{"formula": "Zr3O", "sg": "R32", "xc": "r²SCAN", "elongation of the Wulff shape": 1.05, "degree of flatness of the equilibrium particle shape": 1, "weighted surface energy of the Wulff shape [J/m2]": 1.857, "E_form (5 nm NP) [eV per atom]": -1.256, "Wadell sphericity of the Wulff polyhedron": 0.95}
{"formula": "PbGe3S4", "sg": "Pm, no. 6", "case": "neutral sulfur vacancy", "xc": "r²SCAN", "vacancy-induced Δμ_tot [μ_B]": 0.00}
{"formula": "Na2Te4O9", "sg": "P-1", "xc": "r²SCAN+rVV10", "ρ_calc [g/cm^3]": 5.17, "energy above the convex hull of competing phases [meV/atom]": -9, "E_coh per atom [eV per atom]": 3.88}
{"formula": "cubic perovskite BaFeO3", "xc": "r²SCAN", "net spin moment [Bohr magnetons per atom]": 0.8, "expt.": "saturation moment per atom 0.7 μB (cubic perovskite, powder, in a saturating field, magnetisation)"}
{"formula": "ZnInAsSe", "sg": "R3m, no. 160", "case": "(11-20) face", "xc": "the study of adsorption in HSE06+D4 (starting from r²SCAN's structures)", "ΔE_H* (HSE06+D4) [eV]": 0.54}
{"formula": "GdIrSb (gadolinium iridium antimonide)", "sg": "Pnma, no. 62", "case": "(210) face", "xc": "RPBE", "adsorption energy of atomic hydrogen at the GGA-RPBE level [eV]": -0.61, "ΔE_ads(CO) at the RPBE level [eV]": -1.832, "ΔE(*H) − ΔE(*CO) (GGA-RPBE) [eV]": 1.22}
{"formula": "YRh2Ge2 (yttrium rhodium germanide)", "sg": "I4/mmm, no. 139", "case": "(104) face", "xc": "GGA-PBEsol", "surface formation energy [J/m2]": 1.5}
{"formula": "monazite-type LaAsO4", "xc": "r²SCAN", "high-frequency dielectric constant ε_∞ (r2SCAN)": 3.61}
{"formula": "LiAlGeSe4", "sg": "I-4, no. 82", "xc": "r²SCAN", "E_f [eV per atom]": -0.8}
{"formula": "LiIrO4 (lithium iridium oxide)", "sg": "P2_1/c, no. 14", "xc": "r²SCAN", "E_f [eV per atom]": -1.0}
{"formula": "YPd4Au7 intermetallic", "sg": "P-1, no. 2", "xc": "r²SCAN", "E_f [eV per atom]": -0.3}
{"formula": "VO(SeO3)", "sg": "P21/c", "xc": "HSE", "E_f [eV per atom]": -1.7}
{"formula": "InSb2Se3", "sg": "C2/m, no. 12", "xc": "r²SCAN+rVV10", "E_f [eV per atom]": -0.3}
{"formula": "Cu19Sn16 intermetallic", "sg": "P1, no. 1", "xc": "r²SCAN+rVV10", "cell volume per atom [Å3/atom]": 17}
{"formula": "Ag3BiTe4 (silver bismuth telluride)", "sg": "C2/m, no. 12", "xc": "r²SCAN+rVV10", "E_f [eV per atom]": -0.1}
{"formula": "NiSnTeO6", "sg": "P-31c, no. 163", "xc": "r²SCAN+U", "compression modulus [GPa]": 197}
{"formula": "LiPd6Pt intermetallic", "sg": "Fm-3m, no. 225", "case": "(110) face", "xc": "r²SCAN", "E_vac − E_F [eV]": 4.7}
{"formula": "Zr6AlN (zirconium aluminum nitride)", "sg": "R-3, no. 148", "case": "(0001) face, slab: large", "xc": "RPBE", "adsorption energy of atomic hydrogen at the GGA-RPBE level [eV]": -0.983}
{"formula": "Ba2MgO3 (barium magnesium oxide)", "sg": "C2/c, no. 15", "xc": "r²SCAN", "high-frequency dielectric constant ε_∞ (r2SCAN)": 3.72}
{"formula": "Fe2Co3Ga intermetallic", "sg": "P-3m1, no. 164", "xc": "r²SCAN", "maximum on-site magnetic moment [μ_B]": 3.00, "magnetization [T]": 1.70, "magnitude of the spin polarisation of the Fermi-level density of states [%]": 65, "magnetic energy difference ΔE = E_other − E_FM (lowest-energy other order) [meV per magnetic atom]": 116}
{"formula": "CdAsP", "sg": "P4_32_12, no. 96", "xc": "r²SCAN", "net spin moment [Bohr magnetons per atom]": 0.0}
{"formula": "BiSc3Te2 (bismuth scandium telluride)", "sg": "Immm, no. 71", "xc": "GGA-PBEsol", "compression modulus [GPa]": 68}
{"formula": "YZr4Ru5 intermetallic", "sg": "R-3m, no. 166", "xc": "r²SCAN", "modulus of rigidity (G) [GPa]": 81, "Young's modulus E [GPa]": 210}
{"formula": "AgIn3As2Se2", "sg": "Fmm2, no. 42", "xc": "r²SCAN+rVV10", "E_f [eV per atom]": -0.4}